Simulation summary

Within BEEF-vdW, Sn4Te3S2Se3 in Cm, No. 8 (remark: doubtful: it relaxed to a cell whose proportions differ from the given one's by over 8%) is found to have a volume of 30.8 Å^3/atom.
ordered Mg0.25Cd0.75S in P-43m, No. 215 (-0.8% biaxial strain in the (001) plane) was studied in hybrid DFT (HSE06), where its volume equals 24.6 Å^3/atom.
Within PET-OMat-S (machine-learned potential), Sn5Ge4Si3 in Cm, No. 8 is found to have a volume of 27.9 Å^3/atom.
In2Bi2S5 in P-3m1, No. 164 was studied in rVV10, where its volume equals 25.4 Å^3/atom.
B4PAsSb2 in Pmm2, No. 25 was studied in DFT (r2SCAN), where its volume equals 15.3 Å^3/atom.
SrCaPt3Zn in R3m, No. 160 (+0.75% uniaxial strain along [1-100]) was studied in DFT (PBEsol), where its volume equals 18.7 Å^3/atom.
Within optB86b-vdW, TaNbRh4Al6 in I4/mmm, No. 139 is found to have a volume of 14.4 Å^3/atom.
SrTiPt2In in I-4m2 was studied in hybrid DFT (HSE06), where its volume equals 21.7 Å^3/atom.
Within BEEF-vdW, NiHf in P21/m, No. 11 is found to have a volume of 16.4 Å^3/atom.
Mo2IrRh in P4/mmm, No. 123 (+1.6% biaxial strain in the (001) plane) was studied in hybrid DFT (HSE06), where its volume equals 14.7 Å^3/atom.
In the lab, Cu3SbS4 (I-42m) shows a volume of 19.49 Å³/atom (diffraction). Cu3SbS4 in P-43m was studied in PET-OMat-S (machine-learned potential), where its volume equals 19.9 Å^3/atom.
Within DFT (PBEsol), KSr2Ca3 in P4/mmm, No. 123 (remark: doubtful) is found to have a volume of 48.1 Å^3/atom.